Calculated properties

| Compound | Space group | Case | Method | Remark | top zone-centre optical mode [cm^-1] | observed |
|---|---|---|---|---|---|---|
| zinc-blende CuO | - | - | MACE-MPA-0 (machine-learned potential) | without LO-TO splitting | 294 | CuO (monoclinic (tenorite), C2/c): highest zone-centre phonon 625 cm⁻¹ (powder, 300 K, Raman spectroscopy) |
| infinite-layer CaCuO2 | - | under uniaxial strain of +2% in the [100] direction | DFT-PBEsol | without LO-TO splitting | 627 | CaCuO2 (infinite-layer, P4/mmm): highest zone-centre phonon 573 cm⁻¹ (film, 300 K, infrared reflectivity) |
| YTa2Ru3 | P4/mmm, #123 | - | DFT-PBEsol | without LO-TO splitting | 205 | - |
| Cu3AsS4 | P-43m, #215 | +0.8% biaxial strain parallel to (001) | PET-OMAD-S (machine-learned potential) | without LO-TO splitting | 315 | - |
| MgGaAlSeS2Te | P1 | +1.6% biaxial strain in the (001) plane | DFT-r2SCAN | without LO-TO splitting | 434 | - |
| Hg2Zn4Se3Te3 | P3m1 | - | Stillinger-Weber (force field) | without LO-TO splitting | 310 | - |
| Ba4Ge3O10 | I4/mmm, #139 | - | DFT-PBEsol | without LO-TO splitting | 591 | - |
| BaLaS2F | P4/nmm, #129 | +1% biaxial strain parallel to (100) | revPBE0 | without LO-TO splitting | 369 | - |
| MnP-type VS | - | +2.25% shear, axes [001] and [100] | DFT-PBEsol | without LO-TO splitting | 426 | - |
| Na2YSbSe4 | P2/m | - | DFT-r2SCAN | without LO-TO splitting | 212 | - |
| In3Al2NAs4 | R3m, #160 | - | DFT-PBEsol | without LO-TO splitting | 487 | - |
| Ti2Se | P6_3/mmc, #194 | -2.4% biaxial strain parallel to (0001) | SevenNet-l3i5 (machine-learned potential) | without LO-TO splitting | 332 | - |
| SiSn | P6_3mc, #186 | (0001) in-plane biaxial strain of +2%, no out-of-plane cell relaxation | DFT-PBEsol | without LO-TO splitting | 330 | - |
| Mg2ZnPb3Se3Te3 | P31m, #157 | - | DFT-r2SCAN | without LO-TO splitting | 242 | - |
| pirquitasite (Ag2ZnSnS4) | I-4, #82 | pressurized to 4 GPa | DFT-r2SCAN | without LO-TO splitting | 365 | - |
| AgAl5 | P1, #1 | - | MACE-MPA-0 (machine-learned potential) | without LO-TO splitting | 261 | - |
| orthorhombic WO3 | Pbcn, #60 | under uniaxial strain of -1% in the [100] direction | DFT-r2SCAN | without LO-TO splitting | 1077 | - |
| K2ThBr6 | P-31m | +1% uniaxial strain along [11-20] | rVV10 | without LO-TO splitting | 170 | - |
| Zr4GaZnC2 | P-6m2, #187 | - | HSE03 | without LO-TO splitting | 575 | - |
| GeBi4Te7 | P-3m1, #164 | under uniaxial strain of -1.6% in the [11-20] direction | rVV10 | without LO-TO splitting | 140 | - |
| Ac2Lu2Te5S | Cm, #8 | -2.4% biaxial strain parallel to (010) | DFT-PBEsol | without LO-TO splitting | 215 | - |
| La6MoSe12 | R-3, #148 | - | PET-OMAD-S (machine-learned potential) | without LO-TO splitting | 208 | - |
| InSiTe3 | P-31m, #162 | under uniaxial strain of -1.6% in the [1-100] direction | r2SCAN+D3(BJ) | without LO-TO splitting | 490 | - |
| VCuZn6 | P4/mmm | - | DFT-HSE06 | without LO-TO splitting | 257 | - |